Computed values

r2SCAN run on ZnS in P63mc finished: mean electron mass = 0.19 electron masses [measured: ZnS (F-43m): electron mass = 0.2 m_e (infrared cyclotron resonance in pulsed fields)]
PBEsol run on KPH in P1, under uniaxial strain of +1.5% in the [100] direction finished: lattice constant a = 4.959 Å, lattice constant b = 5.793 Å, lattice constant c = 5.945 Å, density = 1.621 g/cm³, mean distance to the nearest neighbour = 1.857 Å, shortest distance from K to its first shell of neighbours = 2.622 Å
HSEsol run on Pt3S3TeSe2 in Cm, (001) plane strained biaxially by -0.8% finished: computed band gap = 0.00 eV
r2SCAN run on TiNi2Al5 in I4/mmm finished: density of states within about 0.2 eV of the Fermi level = 0.291 states/eV per atom
HSE06 run on ordered Sn0.5Si1.5GeC in P-4m2 finished: computed band gap = 0.00 eV
HISS run on SrRu2Ga5 in Immm, shear strain of +3% between the [010] and [100] directions finished: density of states within about 0.2 eV of the Fermi level = 0.395 states/eV per atom, energy relative to the unstrained cell = 2.572 meV/atom, shear stress = 1.466 GPa
mBJ run on LaCrO3 in R-3c, +1.5% biaxial strain in the (10-10) plane finished: net moment = 0.00 μB per atom
r2SCAN run on Zr4WMn5 in P4/mmm, at the lattice parameters of Ti4WMn5 finished: density of states within about 0.2 eV of the Fermi level = 0.629 states/eV per atom, spin polarisation near the Fermi level = -42.05 %, shear modulus (Hill average) = 98.78 GPa, Young's modulus (Hill average) = 265.8 GPa, elastic constant C11 = 494.7 GPa, elastic constant C12 = 194.3 GPa